{"formula": "CoMo2", "sg": "I4/mcm, tetragonal", "xc": "r2SCAN-L", "V/N [A^3/atom]": 14.0}
{"formula": "ordered Hf0.25Ti0.75", "sg": "P4/mmm, tetragonal", "xc": "DFT (PBEsol)", "V/N [A^3/atom]": 17.9}
{"formula": "PbZr3Ba4O12", "sg": "Im-3m, cubic", "case": "uniaxial strain ε = -1.6% along [111]", "xc": "r2SCANh", "V/N [A^3/atom]": 14.8}
{"formula": "ScAl2N3", "sg": "I-4m2", "case": "-1.5% uniaxial strain along [100]", "xc": "GAM", "V/N [A^3/atom]": 11.8}
{"formula": "Zn3Cd4S6Se", "sg": "R3m, rhombohedral", "case": "(0001) plane strained biaxially by -1%", "xc": "hybrid DFT (HSE06)", "V/N [A^3/atom]": 23.2}
{"formula": "Sn4Se3S3", "sg": "P2/m", "xc": "vdW-DF-cx", "V/N [A^3/atom]": 24.0}
{"formula": "Sn2GeSi6C", "sg": "Cm", "xc": "PET-MAD-S 1.6 (machine-learned potential)", "V/N [A^3/atom]": 20.8}
{"formula": "AgHgPO4", "sg": "Pc", "xc": "DFT (PBEsol)", "V/N [A^3/atom]": 15.4}
{"formula": "ZnN2F2", "sg": "C2/m", "xc": "rVV10", "V/N [A^3/atom]": 14.1}
{"formula": "Ga3CuSr", "sg": "I4mm, tetragonal", "xc": "rSCAN", "remark": "doubtful: the cell isn't fully relaxed", "V/N [A^3/atom]": 19.7}
{"formula": "TlBiTe2 (thallium bismuth telluride)", "sg": "R3m, rhombohedral", "xc": "DFT (PBEsol)", "V/N [A^3/atom]": 34.2}
{"formula": "Sc3SeO2", "sg": "Immm", "xc": "DFT (r2SCAN)", "V/N [A^3/atom]": 14.3}
{"formula": "Hf4AuSiC2", "sg": "P-6m2", "xc": "mBEEF", "V/N [A^3/atom]": 15.5}
{"formula": "Cu3PSe4 (copper selenophosphate)", "sg": "I-42m, tetragonal", "xc": "DFT (r2SCAN)", "V/N [A^3/atom]": 20.4, "experimental value": "Cu3PSe4 (Pmn21): volume 20.45 Å³/atom (diffraction)"}
{"formula": "Sb2S2Se", "sg": "R-3m, rhombohedral", "xc": "rVV10", "V/N [A^3/atom]": 26.2}
{"formula": "RhTlF6", "sg": "R-3, rhombohedral", "xc": "rev-vdW-DF2", "V/N [A^3/atom]": 13.7}